DFT results

monocalcium gallate (Cmcm) by DFT-r2SCAN => crystal density 5.56 g/cm3, energy relative to competing phases 48 meV/atom, E_coh 5.11 eV atom⁻¹
(101)-oriented RbMnZnAs2 surface (Pnma) by DFT-r2SCAN => surface energy σ 0.36 J m-2
triiron silicide (Pm-3n) by DFT-r2SCAN => computed bandgap energy 0.00 eV [observed: Fe3Si (Fm-3m): band gap 0 eV (metallic, no gap)]
CaLa8Ru27Si17C (Cm) by DFT-r2SCAN => crystal density 8.19 g/cm3, energy relative to competing phases 113 meV/atom, E_coh 6.01 eV atom⁻¹, electronic DOS g(E_F) 0.54 per eV per atom
ordered Cd0.75Zn0.25P2 (P21), start: r²SCAN by G0W0@r2SCAN => minimum direct G0W0 band gap (r2SCAN starting point) 2.32 eV, difference between the direct and fundamental band gaps (G0W0 from r2SCAN) 0.19 eV
BaSrTaWO3N3 (Cc) by r2SCAN+rVV10 => cell volume per atom 13.9 Å³/atom
ordered Sc0.5Al0.5N (P3m1) by DFT-r2SCAN => crystal density 3.68 g/cm3, energy relative to competing phases 216 meV/atom, E_coh 5.99 eV atom⁻¹
GeSbBr (P-3m1) by r2SCAN+D4 => computed minimum direct band gap 1.18 eV
GaSiSe (R-3m) by the study of doping limits (r2SCAN+rVV10, against HSE06's band edges) => p-type Fermi level limit above E_v -0.74 eV, n-type doping limit (E_CBM − E_F) -0.03 eV
nickel(II) metavanadate (P2/m), pH: 7 by a Pourbaix diagram (r2SCAN+U, with tabulated energies of ions and oxides) => Gibbs free energy relative to the stable Pourbaix phases at 1.23 V and pH 7 0.07 eV atom⁻¹, fraction of non-O, non-H atoms dissolved or released as gas at pH 7 and 1.23 V 53 %, V(O-containing solid products)/V(parent) at pH 7, E = 1.23 V 0.4
Na2Y14IrO14I19 (P-1) by DFT-r2SCAN => cell volume per atom 26.6 Å³/atom
LuCuMg2W4O16 (P2/c) by DFT-HSE06 => computed bandgap energy 2.41 eV
RbBa2PBr2 (P63/mmc) by DFT-r2SCAN => crystal density 3.93 g/cm3, energy relative to competing phases 9 meV/atom, E_coh 3.70 eV atom⁻¹
lithium rhenate(VII) (I41cd) by DFT-r2SCAN => magnetic moment per atom 0.00 Bohr magnetons per atom
Ac5Ni6Rh4B10C5 (I-4m2) by DFT-r2SCAN => energy relative to competing phases 28 meV/atom
PaPdIn5 (P4/mmm) by DFT-r2SCAN => crystal density 9.20 g/cm3, energy relative to competing phases -5 meV/atom, E_coh 3.58 eV atom⁻¹, electronic DOS g(E_F) 0.42 per eV per atom
Be2SnGeP4 (I-4) by r2SCAN+rVV10 => crystal density 3.73 g/cm3, energy relative to competing phases 12 meV/atom, E_coh 4.00 eV atom⁻¹
Pd4Al3Ge (Im-3m) by DFT-r2SCAN => K_0 165 GPa
KBa6TaSi6F42 (R-3) by DFT-r2SCAN => heat of formation -3.78 eV atom⁻¹
(001)-oriented Co3Ni2Pd surface (C2/m) by DFT-r2SCAN => surface energy σ 1.61 J m-2
LiTlBaMgCrO4(AsO4)(PO4) (P-3) by DFT-r2SCAN => magnetic moment per atom 0.00 Bohr magnetons per atom
Ba2CdAs2 (Pmmn) by DD-RSH-CAM with spin-orbit coupling => computed DD-RSH-CAM direct–fundamental gap difference E_g,dir − E_g 0.00 eV
Tl2Ni3CoS6 (P-3m1) by DFT-r2SCAN => heat of formation -0.47 eV atom⁻¹
Al4Nb3O14 (P-1) by DFT-HSE06 => computed bandgap energy 1.88 eV